DFT results

compound, symmetry, case, functional, volume [Å³ per atom], measured
rubidium sodium lithium iodide (Rb₃NaLiI₅), Imm2, -, DFT-PBEsol, 38.6, -
MgSe2, C2/m, -, SevenNet-0 (machine-learned potential), 24.5, -
Cu-Zn-Al compound CuZnAl₄, I4₁/amd, -, DFT-r2SCAN, 16.4, -
Ti-Ta-W compound TiTaW₂, F4̄3m, -, rVV10, 16.9, -
Br₆GeK₂Pb, R3, pressure: 3 GPa, optB88-vdW, 31.0, -
Ba-Sr-Zn compound BaSr₂Zn, P4/mmm, -, DFT-PBEsol, 40.7, -
Ta-Pt compound Ta₃Pt, Pm3̄n, -, DFT (LDA), 16.5, -
alpha-quartz SiO2, P3221, at 1.5 GPa, vdW-DF2, 12.7, SiO2 (P3221) at ambient pressure: volume = 12.54 Å³/atom (diffraction)